Simulation summary

We ran HSE on Li9BiSb2 [Immm] (-1.5% biaxial strain in the (001) plane) and found that its volume per atom is 17.2 Å³ per atom.
We ran SevenNet-0 (machine-learned potential) on CdHgSeTe [No. 156] and found that its volume per atom is 33.5 Å³ per atom.
In experiments on HfPbS3 (Pnma), the volume is 23.40 Å³/atom (diffraction). We ran GGA-PBEsol on HfPbS3 [No. 62] and found that its volume per atom is 22.4 Å³ per atom.
We ran r²SCAN on Ag2SiTe4Zn [No. 82] and found that its volume per atom is 29.7 Å³ per atom.
When NaCuZrTe3 [Cmcm] is calculated with GGA-PBEsol, the volume per atom is 25.8 Å³ per atom.
When Ru5CoAl6 [Cmmm] is calculated with vdW-DF3-opt1, the volume per atom is 13.0 Å³ per atom.
When Co2Mg3Y2 [No. 65] is calculated with HSE, the volume per atom is 21.3 Å³ per atom.
When O9Si4Sn [No. 5] is calculated with r²SCAN, the volume per atom is 11.2 Å³ per atom.
We ran r²SCAN on K2NbO6Ta [No. 8] (-1% uniaxial deformation along [001]) and found that its volume per atom is 12.8 Å³ per atom.
We ran GGA-PBEsol on N4RuTi2V [No. 187] and found that its volume per atom is 9.2 Å³ per atom.
When CdPb3S2Se2 [No. 160] is calculated with PET-OMAD-S (machine-learned potential), the volume per atom is 25.4 Å³ per atom.
We ran r2SCAN+rVV10 on Bi2Li2Th [No. 164] (at 3 GPa) and found that its volume per atom is 26.6 Å³ per atom.